CsAgCdS2 [No. 13]; r2SCAN meta-GGA; calculated minimum direct band gap 2.587 eV [measured: CsAgCdS2 (alloy, I4/mmm): band gap = 2.42 eV (diffuse reflectance)]
Fe8Au [Immm], spins ferromagnetic; WC; density of states N(E) averaged over approximately E_F ± 0.4 eV 0.963 states/eV per atom; electron spin polarization in an energy window around E_F -5.60 %; maximum local spin moment 2.446 Bohr magnetons